DFT results

1. SrCaSn (Pnma): r²SCAN cell volume per atom 35.0 Å³/atom; vs experimental value: volume 35.12 Å³/atom (diffraction)
2. LiNbO3-type ZnTiO3 (R3c, rhombohedral), gap: HSE06: the Bethe-Salpeter equation (on r2SCAN's bands) lowest singlet exciton binding energy from the Bethe–Salpeter equation 0.615 eV, first bright exciton energy above S1 101 meV, offset above S1 of the lowest singlet exciton that is not optically dark 0.000 meV, total oscillator strength of the first bright excitonic transition 1.25 per nm³, oscillator strength of the first bright exciton along its strongest polarization direction 1.9 per nm³, ΔEST 107.0 meV
3. brannerite-type CdV2O6 (C2/m, monoclinic), gap: HSE06, wavelength: 589, thickness: 500: r²SCAN theoretical Kane energy at the minimum direct band gap 0.17 eV
4. α-CuGaO2: r2SCAN, harmonic upper edge divided by lower edge of the lowest-frequency gap in the r2SCAN phonon spectrum (set to 1 without a gap) 1.11, maximum phonon frequency (r2SCAN) 767 cm^-1, lowest zone-centre optical mode frequency calculated with r2SCAN (negative if imaginary) 133 cm^-1
5. Li2SeCl6 (C2): r2SCAN+rVV10 theoretical smallest direct band-gap energy Eg,dir 3.00 eV
6. SnIr2Se2S (Pm), element: Sn: PBEsol, harmonic 1D u_rms (Sn, 298 K, PBEsol) 0.067 Å
7. KICl2 (R-3m): PBE total magnetic moment per atom 0.00 μB/atom
8. AlB2P3O12 (P1, triclinic): r²SCAN optical dielectric constant 2.16, min. optical phonon freq. (Γ point) 56 cm^-1, frequency of the highest optical mode at the Γ point (LO–TO splitting included) 1301 cm^-1
9. ScRh6SiP3 (P-6, hexagonal): r²SCAN ρ 8.43 g/cm³, decomposition energy (negative if stable) 5 meV per atom, cohesive energy (E_coh) 5.68 eV per atom, electronic density of states at the Fermi level N(EF) 0.57 per eV per atom
10. BaAuSb (P63/mmc): r2SCAN+rVV10 cell volume per atom 30.7 Å³/atom; vs experimental value: volume 30.23 Å³/atom (diffraction)
11. Sc2HfSe4 (P2/m, monoclinic): r2SCAN+rVV10 ΔHf -1.75 eV per atom
12. Ta2N3 (P-4m2): r²SCAN plasma energy (minimum over polarisation directions) 2.09 eV, total solar absorptance of a smooth, flat surface 60 %, plasmonic quality factor −ε1/ε2 at 633 nm 0.00, reflectance (633 nm) 29 %